Calculated properties

Crystal	Symmetry	System	lab value	Theory	Remark	Theoretical band gap [eV]
cubic perovskite MnKCl3	-	ε_biax = -3% in the (111) plane	-	HISS	-	6.33
Ga4BaO7	Pmn2_1, #31	-	-	SG4	-	2.79
SbGaO3	R3m, #160	using the SbAlO3 cell parameters	-	HSE	-	4.32
LiSe	P6_3/mmc, #194	-	-	WC	doubtful: the gap is so narrow that the bands may be crossed or inverted	0.03
Al3PtNb2	R-3m, #166	-	-	HSEsol+SOC	-	0.00
SrAg2Ga3	P6/mmm	-	-	HSE	-	0.00
NbGdO4	I4_1/a, #88	+2.4% biaxial strain parallel to (001), zero out-of-plane strain	unstrained NbGdO4 (monoclinic fergusonite, C2/c): band gap 4.93 eV (powder, UV-vis diffuse reflectance)	HSE	-	5.44
NiMnBaP2	I-4m2, #119	shear strain of +4.5% between the [001] and [100] directions	-	GGA-PBEsol	-	0.00